Calculated properties

HSE06 predicts that thortveitite-type In2O7Si2 has a volume of 12.0 Å³/atom. In the lab, it shows a volume of 11.89 Å³/atom (300 K, diffraction).